Q: What does MACE-MPA-0 (machine-learned potential) give for BeCo2Ge [Fm-3m]?
A: The formation energy is -0.31 eV atom⁻¹.

Q: What does PET-OMat-S (machine-learned potential) give for Cs4PbSnSe6 [Cm] (under biaxial strain of +2% in the (001) plane)?
A: The volume is 44.8 A^3/atom.

Q: What does r²SCAN give for Cu3Au-type Ni3Pt?
A: The density of electronic states g(E) within roughly 0.2 eV on either side of the Fermi level is 1.236 states/eV per atom, the degree of spin polarisation around E_F is -76.47 % and the highest spin moment of any atom is 0.805 Bohr magnetons.

In the lab, SiC (P63mc) shows a volume of 10.36 Å³/atom (6-layer polytype, diffraction).
Q: What does DFT-LDA give for 6H-silicon carbide (initial space group P63mc, form 2)?
A: The volume is 10.1 A^3/atom.